DFT results

Compound, Space group, Case, Method, Result, measured
F4N4S4, "P-421c, tetragonal", -, r2SCAN+D4, ΔEf -0.36 eV/atom, -
BMnO3, "R-3, rhombohedral", -, r2SCAN+U, energy by which FM order is favored over the best competing order 18 meV per magnetic atom, -
Co6Pt, "R-3, rhombohedral", -, DFT-r2SCAN, total magnetic moment per atom 1.66 Bohr magnetons per atom, -
BCr5Si3, "P63/mcm, hexagonal", -, DFT-PBE, highest magnetic moment on any atom 0.63 μ_B; volume magnetization μ0M 0.37 T; Fermi-level spin polarization magnitude 7 %; energy by which FM order is favored over the best competing order 8 meV per magnetic atom, -
CrLi3O4, "I-42m, tetragonal", -, r2SCAN+U, highest magnetic moment on any atom 0.79 μ_B; volume magnetization μ0M 0.14 T; energy by which FM order is favored over the best competing order 1 meV per magnetic atom, -
BiHfTaO6, Pna21, -, DD-r2SCANH with spin-orbit coupling, calculated band-gap energy 4.80 eV, -
Li2ReI6, P-62m, -, r2SCAN+rVV10, ΔEf -0.57 eV/atom, -
CSnV2 MAX phase, "P63/mmc, hexagonal", -, DFT-r2SCAN, density 7.16 g/cm^3; E_hull (compound itself excluded from the hull) 38 meV atom⁻¹; cohesive energy (E_coh) 5.44 eV/atom; N(EF) 0.57 per eV per atom, -
KCdHfF7, Cmcm, -, DFT-HSE06, calculated band-gap energy 7.46 eV, -
LiO3Os, "R-3, rhombohedral", -, DFT-r2SCAN, total magnetic moment per atom 0.60 Bohr magnetons per atom, -
F7FePb, "Cmcm, orthorhombic", -, r2SCAN+U, density 5.16 g/cm^3, -
Mg5Tl, "Cm, monoclinic", spin-unpolarized, DFT-r2SCAN, ΔEf 0.00 eV/atom, -
KVCl3, P63/mmc, "double counting: following, kelvin: 600", "PBEsol+DMFT at 600 K, paramagnetic", DMFT band gap in the paramagnetic phase 2.3 eV; largest PM-state long-lived site magnetic moment along one axis calculated with DMFT 2.9 μ_B; maximum instantaneous local moment along a single axis (DMFT) 3.01 μ_B, -
Zr2RuPtSb2, I-42d, -, DFT-r2SCAN, V/N 21.2 A^3/atom, -
Ni5O8, "R-3m, rhombohedral", -, r2SCAN+U, ΔEf -0.90 eV/atom, -
BeLi2Sb2Zn, "I-42d, tetragonal", -, DFT-r2SCAN, total magnetic moment per atom 0.00 Bohr magnetons per atom, -
NOTa, "P21/m, monoclinic", compare: structure, DFT-PBEsol, GGA-PBEsol bandgap Eg 1.86 eV, NOTa (P21/c): band gap 2.5 eV (approximate value)
CdNaSb, "Pnma, orthorhombic", -, DFT-r2SCAN, bulk modulus 36 GPa, -
paraelectric ISSb, -, -, HSEsol, calculated band-gap energy 2.21 eV, "band gap 1.89 eV (paraelectric orthorhombic Pnma, single crystal, 300 K, optical absorption spectroscopy)"
Cl3H5Si2, "P1, triclinic", -, r2SCAN+D4, V/N 18.7 A^3/atom, -
Cu3Au-type HfPt3, -, -, DFT-r2SCAN, ΔEf -1.15 eV/atom, "HfPt3 (P63/mmc): formation enthalpy -513 kJ/mol, or -1.33 eV/atom (298 K)"
Co2Ge, "Pnma, orthorhombic", -, DFT-PBE, V/N 11.6 A^3/atom, -
O7PtS2, "Pnc2, orthorhombic", -, DFT-HSE06, calculated minimum direct band gap 3.63 eV, -
AlCrMnV, "F-43m, cubic", -, DFT-r2SCAN, V/N 13.1 A^3/atom, -
Ca5Cd4Ir, "P-1, triclinic", -, DFT-r2SCAN, ΔEf -0.35 eV/atom, -
B3GeKNa, "R-3m, rhombohedral", -, DFT-r2SCAN, V/N 17.6 A^3/atom, -
CaLiN, "Pnma, orthorhombic", -, derived from the RPA on formation and cohesion (on PBEsol's orbitals), random-phase approximation (RPA) formation energy E_f normalized per N atom -2.09 eV, -
TiTaSe, P4/nmm, -, optB86b-vdW, total magnetic moment per atom 0.00 Bohr magnetons per atom, -
In3Ru, "P42/mnm, tetragonal", -, DFT-r2SCAN, G-modulus 54 GPa; Young's modulus of elasticity 135 GPa, -
As2Co2Eu, "I4/mmm, tetragonal", -, DFT-r2SCAN, Fermi-level spin polarization magnitude 27 %, -
FeAu(CN)3, P21/m, -, DFT-r2SCAN, ΔEf 0.42 eV/atom, -
F2O2RbTa, "P4/mmm, tetragonal", -, r2SCAN+rVV10, density 5.75 g/cm^3; E_hull (compound itself excluded from the hull) 21 meV atom⁻¹; cohesive energy (E_coh) 6.01 eV/atom, -